First-principles data

ordered AlP0.875As0.125 (F-43m), at the lattice parameters of Ga8P7As
functional: hybrid DFT (HSE06)
calculated band gap: 2.1 eV

CuV (P4/mmm)
functional: hybrid DFT (HSE06)
lowest optical phonon at the zone centre (negative if imaginary): 210.7 cm⁻¹

Ba2HgGe (Fm-3m)
functional: hybrid DFT (HSE06)
remark: doubtful: it includes the strain energy of another functional's geometry
energy of formation: -0.6 eV/atom

CdGeTeO6 (P312)
functional: MACE-MPA-0 (machine-learned potential)
shear modulus (Hill average): 50.80 GPa
Young's modulus (Hill average): 133.0 GPa
elastic constant C11: 249.9 GPa
elastic constant C12: 120.2 GPa
elastic constant C13: 59.20 GPa
elastic constant C33: 138.1 GPa

HfSrO3 (Cmcm)
functional: DD-r2SCANH
calculated smallest direct gap: 5.940 eV
lab value: HfSrO3 (Pnma): band gap 6.1 eV (film, spectroscopic ellipsometry)

AlGaY2C (P4/mmm)
functional: DFT (PBEsol)
energy of formation: -0.5 eV/atom

ordered GaP0.2As0.8 (I-4m2), +0.8% biaxial strain parallel to (001)
functional: DD-RSH-CAM
calculated band gap: 1.4 eV
lab value: unstrained GaP0.2As0.8 (alloy, F-43m): band gap 1.65 eV (300 K, direct, electroreflectance)

Sn2HfS6 (R-3)
functional: r2SCAN+D3(BJ)
volume: 23 Å³/atom

AuPdV3 (Fmm2)
functional: DFT (r2SCAN)
calculated band gap: 0.0 eV

CoNi3Mn2 (P3m1)
functional: HSEsol
remark: doubtful: the cell isn't fully relaxed
volume: 13 Å³/atom

KNaAg2C4N4 (P2/m), at 2 GPa
functional: DFT (PBEsol)
longest distance from Ag to its first shell of neighbours: 2.007 Å
change in volume: -15.95 %

Si3Ge (Fm-3m)
functional: vdW-DF-cx
volume: 16 Å³/atom